Calculated properties

## CuSbTe2 (Pmn21)
PBE+D3(BJ) results
D(E) averaged from about 0.2 eV below to about 0.2 eV above E_F: 0.549 states/eV per atom

## Nb2AsP (Imm2), +0.5% uniaxial strain along [100]
PBE results
remark: doubtful
D(E) averaged from about 0.2 eV below to about 0.2 eV above E_F: 0.182 states/eV per atom

## Co (Im-3m)
LDA results
D(E) averaged from about 0.2 eV below to about 0.2 eV above E_F: 1.521 states/eV per atom
average v_F: 3.008 10⁵ m/s
spin polarisation in the vicinity of the Fermi level: -81.02 %
maximum spin magnetic moment on a single atom: 1.705 μ_B
experiment: Co (Im-3m): ordered moment = 1.7 μB (film, for Co)

## ordered Hf0.75Ti0.25N (R-3m, no. 166), (10-10) plane strained biaxially by +1.6%
PBEsol results
D(E) averaged from about 0.2 eV below to about 0.2 eV above E_F: 0.320 states/eV per atom
total energy per atom referenced to zero strain: 9.453 meV per atom
⟨σ_∥⟩ (tension positive): 8.345 GPa

## ordered Sn0.25Si0.75 (P3m1, no. 156), at the lattice parameters of GeSi3
r2SCAN results
D(E) averaged from about 0.2 eV below to about 0.2 eV above E_F: 0.062 states/eV per atom

## AlB2-type HfB2 (P6/mmm), -1.5% uniaxial strain along [0001]
WC results
D(E) averaged from about 0.2 eV below to about 0.2 eV above E_F: 0.094 states/eV per atom

## VTiCN (R3m, no. 160), uniaxial strain ∥ [0001]: -1.2%
WC results
D(E) averaged from about 0.2 eV below to about 0.2 eV above E_F: 0.432 states/eV per atom
average v_F: 4.261 10⁵ m/s

## CsCrCl3 (P63/mmc, no. 194)
LDA results
D(E) averaged from about 0.2 eV below to about 0.2 eV above E_F: 0.557 states/eV per atom
spin polarisation in the vicinity of the Fermi level: 99.00 %
maximum spin magnetic moment on a single atom: 3.288 μ_B
experiment: CsCrCl3 (phase not stated): ordered moment = 3.2 μB (for Cr, neutron diffraction)

## MoSiC2 (P-4m2, no. 115), (001) plane strained biaxially by +3%
PBE results
D(E) averaged from about 0.2 eV below to about 0.2 eV above E_F: 0.685 states/eV per atom
average v_F: 3.783 10⁵ m/s
total energy per atom referenced to zero strain: 16.86 meV per atom
⟨σ_∥⟩ (tension positive): 7.502 GPa

## ordered In0.75Al0.25P (Pmmm, no. 47)
WC results
D(E) averaged from about 0.2 eV below to about 0.2 eV above E_F: 0.332 states/eV per atom

## IrCoTiSi6 (P3m1, no. 156), under an applied pressure of 4.5 GPa
PBE results
D(E) averaged from about 0.2 eV below to about 0.2 eV above E_F: 0.386 states/eV per atom

## CrVBi2 (P-3m1), +1.6% biaxial strain in the (0001) plane
PBE results
D(E) averaged from about 0.2 eV below to about 0.2 eV above E_F: 0.847 states/eV per atom
spin polarisation in the vicinity of the Fermi level: 66.75 %
maximum spin magnetic moment on a single atom: 3.072 μ_B